DFT results

## La2RhO2 in I4/mmm
DFT (r2SCAN) results
cell volume per atom: 20 Å³ per atom

## BeBr2 in Ibam
r2SCAN+rVV10 results
cell volume per atom: 26 Å³ per atom
experimental value: volume = 26.77 Å³/atom (diffraction)

## PtSeS in P2/m
r2SCAN+rVV10 results
cell volume per atom: 20 Å³ per atom

## HgCdSbBr in Pmma
r2SCAN+D4 results
cell volume per atom: 35 Å³ per atom

## LaHg2 in P6/mmm
DFT (r2SCAN) results
cell volume per atom: 27 Å³ per atom
experimental value: volume = 25.83 Å³/atom (diffraction)

## CuC4N3 in Ima2
DFT (r2SCAN) results
cell volume per atom: 14 Å³ per atom

## CeCl2F6 in Cm
r2SCAN+rVV10 results
cell volume per atom: 16 Å³ per atom

## RbClF in I4/mmm
DFT (r2SCAN) results
cell volume per atom: 25 Å³ per atom

## RhAsO in P2_13
r2SCAN+rVV10 results
cell volume per atom: 13 Å³ per atom

## InBO2 in R-3m
DFT (r2SCAN) results
cell volume per atom: 19 Å³ per atom

## scheelite-type NaTcO4 in I4_1/a
DFT (r2SCAN) results
cell volume per atom: 14 Å³ per atom

## Ba4Pd3ZnP4 in R3
DFT (r2SCAN) results
cell volume per atom: 24 Å³ per atom